Experiment gives SnCl2 (Pnma) a density of 3.9 g/cm³ (orthorhombic) and a cohesive energy of 870.6 kJ/mol (standard enthalpy of atomisation at 298 K). Calculations on stannous chloride [Pnma] with DFT (PBE) yield a density of 3.40 g/cc, a decomposition energy ΔE_d (compound minus competing phases) of -218 meV per atom and a cohesive energy per atom of 3.06 eV per atom. Calculations on Yb2NiSi [Amm2] with DFT (r2SCAN) yield a net magnetization of 0.00 μB/atom. Calculations on SrAlNbO5 [C2/c] with DFT (r2SCAN) yield a density of 4.49 g/cc, a decomposition energy ΔE_d (compound minus competing phases) of 21 meV per atom and a cohesive energy per atom of 6.47 eV per atom. With hybrid DFT (HSE06), we obtain for P2I2Br2 [P-1] a theoretical electronic band gap of 2.47 eV. With DFT (r2SCAN), we obtain for MgCd [Pmmn] (no spin) a density of 5.32 g/cc, a cohesive energy per atom of 1.45 eV per atom and a DOS(E_F) of 0.29 per eV per atom. Calculations on ThUPdPt5 [P4/mmm] with r2SCAN+rVV10 (remark: the magnetic order is undecided) yield a max. atomic moment of 2.09 μ_B, a magnetization of 0.00 T, a magnitude of the spin polarization at the Fermi level of 0.0 % and a min(E_non-FM) − E_FM of 0.0 meV per magnetic atom. Experiment gives LiInW2O8 (C2/c) a volume of 11.47 Å³/atom (293 K, diffraction). Calculations on lithium indium tungstate [C2/c] with hybrid DFT (HSE06) yield an atomic volume of 11.6 A^3/atom. Calculations on Cs2NaFe3O6 [C2] with DFT (r2SCAN) yield an enthalpy of formation of -1.75 eV per atom. With DFT (r2SCAN), we obtain for Sc2Ni3CuSi4 [P-4m2] a density of 5.28 g/cc, a decomposition energy ΔE_d (compound minus competing phases) of 1 meV per atom, a cohesive energy per atom of 5.19 eV per atom and a DOS(E_F) of 0.47 per eV per atom. Calculations on ScTiCr2B6 [Amm2] (spin-restricted) with DFT (r2SCAN) yield an enthalpy of formation of -0.69 eV per atom. Calculations on LaAu2Sn [P6_3/mmc] with DFT (r2SCAN) yield a density of 11.19 g/cc, a decomposition energy ΔE_d (compound minus competing phases) of 0 meV per atom, a cohesive energy per atom of 4.29 eV per atom and a DOS(E_F) of 0.51 per eV per atom. With DFT (PBE), we obtain for rhodium vanadate [Cmmm] an enthalpy of formation of -1.58 eV per atom. Experimentally, LiGaO2 (orthorhombic, Pna21) has a density of 4.175 g/cm³. With r2SCAN+U, we obtain for lithium gallate [Cmc2_1] (spin-restricted) a density of 5.01 g/cc. With DFT (r2SCAN), we obtain for LiPrNiSn [F-43m] an enthalpy of formation of -0.55 eV per atom. Calculations on VIrPt2 [P4/mmm] with DFT (r2SCAN) yield an enthalpy of formation of -0.47 eV per atom. Calculations on EuHfSbO6 [P312] with the Hubbard-I limit (on PBEsol, with multiplets scaled to measurement) yield a Δ_CT (occupied bands → 4f states) of 3.2 eV and a mean lanthanide oxidation state in the Hubbard-I limit of 3. With hybrid DFT (HSE06), we obtain for Sr2MgO2Br2 [I4/mmm] a theoretical electronic band gap of 5.40 eV. In the lab, NiSi (Pnma) shows a volume of 12.15 Å³/atom (diffraction). With DFT (PBE), we obtain for nickel monosilicide [P6_3/mmc] an atomic volume of 12.9 A^3/atom. With hybrid DFT (HSE06), we obtain for sodium hydroxide [R3m] a theoretical minimum direct energy gap of 5.53 eV. Calculations on KAuP [P6_3/mmc] with DFT (r2SCAN) yield an enthalpy of formation of -0.43 eV per atom. Calculations on CrFeCoGe [I-4m2] with DFT (r2SCAN) yield an enthalpy of formation of 0.05 eV per atom. With DFT (r2SCAN), we obtain for PbHfF7 [P1] an enthalpy of formation of -3.24 eV per atom. With r2SCAN+rVV10, we obtain for Tl3BeF5 [Fm-3m] an atomic volume of 18.2 A^3/atom. Calculations on ArTlTaCl6 [F-43m] with r2SCAN+rVV10 yield a net magnetization of 0.00 μB/atom.